Simulation summary

We ran HSE on Pb substituting for Hg in zinc-blende HgSe (F-43m) (1 in 16) and found that its calculated widest gap near the Fermi level is 0.509 eV and its calculated gap between filled and empty levels is 0.509 eV. In the lab, undoped HgSe (F-43m) shows a band gap of 0.0 eV (zero-gap material).
When AlCuSeTe (No. 24) is calculated with revM06, the calculated widest gap near the Fermi level is 3.414 eV and the calculated gap between filled and empty levels is 3.414 eV.
When Ti substituting for Lu (site 2 of 3) in YLuO3 (Cm) (1 in 6) is calculated with DD-r2SCANH, the calculated widest gap near the Fermi level is 4.000 eV, the calculated gap between filled and empty levels is 4.000 eV, the net spin moment of the cell is 1 μB and the largest spin moment on one atom is 0.781 μB.
We ran HSE on Sb_Te in ordered Cd0.75Zn0.25Se0.5Te0.5 (No. 38) (1 out of 8) and found that its calculated widest gap near the Fermi level is 0.955 eV and its calculated gap between filled and empty levels is 0.000 eV.
When Tl2Na3Br5 (No. 12) is calculated with HSE, the calculated widest gap near the Fermi level is 4.270 eV and the calculated gap between filled and empty levels is 4.270 eV.
We ran HSE on Cl_Se in Ga2Se2Te (No. 109) (1 out of 12) and found that its calculated widest gap near the Fermi level is 1.481 eV and its calculated gap between filled and empty levels is 0.000 eV.
When Si substituting for Ga (site 1 of 3) in a sheet of InGa3Se4 (5.56% Si) is calculated with HSE, the calculated widest gap near the Fermi level is 2.203 eV and the calculated gap between filled and empty levels is 0.000 eV.
When α-MoNiO4 (No. 12) is calculated with HSE, the calculated widest gap near the Fermi level is 3.999 eV, the calculated gap between filled and empty levels is 3.999 eV and the largest spin moment on one atom is 1.717 μB. As measured, it has an optical gap of 2.81 eV (powder, UV-Vis diffuse reflectance) and an ordered moment of 1.45 μB (for Ni, 1.5 K, neutron powder diffraction).
We ran DD-r2SCANH on V_Te (q = 0) (5-fold site) in beta-TeI (24-atom host supercell) and found that its calculated widest gap near the Fermi level is 0.758 eV. As measured, undoped TeI (β, C2/m) has a band gap of 0.78 eV (single crystal, thermal gap from conductivity, electrical conductivity vs temperature).
When ordered AlP0.75As0.25 (No. 25) is calculated with r²SCAN, the calculated widest gap near the Fermi level is 1.689 eV and the calculated gap between filled and empty levels is 1.689 eV.
When ordered Mg0.25Zn0.75S0.5Te0.5 (No. 6) is calculated with B3PW91, the calculated widest gap near the Fermi level is 2.037 eV and the calculated gap between filled and empty levels is 2.037 eV.
We ran HLE16 on S substituting for O (site 7 of 8) in AgNb3O8 (Cm) (1 in 24) and found that its calculated widest gap near the Fermi level is 2.078 eV and its calculated gap between filled and empty levels is 2.078 eV.
We ran optPBE-vdW on Cu substituting for Mg in Mg2GaPN4 (Pmn21) (12.5% Cu) and found that its calculated widest gap near the Fermi level is 2.124 eV and its calculated gap between filled and empty levels is 0.174 eV.
When Zn substituting for Ga (next to 1 In, 1 S and 2 Se) in a sheet of In3GaSe3S (1 in 4) is calculated with r²SCAN, the calculated widest gap near the Fermi level is 1.226 eV and the calculated gap between filled and empty levels is 0.402 eV.
When TaLi7O6 (No. 146) is calculated with r2SCAN+D3(BJ), the calculated widest gap near the Fermi level is 5.040 eV and the calculated gap between filled and empty levels is 5.040 eV.
When P substituting for O (next to 1 Ga and 2 Sc) in ScGaO3 (C2/c) (1 in 24) is calculated with HSE, the calculated widest gap near the Fermi level is 1.710 eV, the calculated gap between filled and empty levels is 1.710 eV, the net spin moment of the cell is 1 μB and the largest spin moment on one atom is 0.398 μB.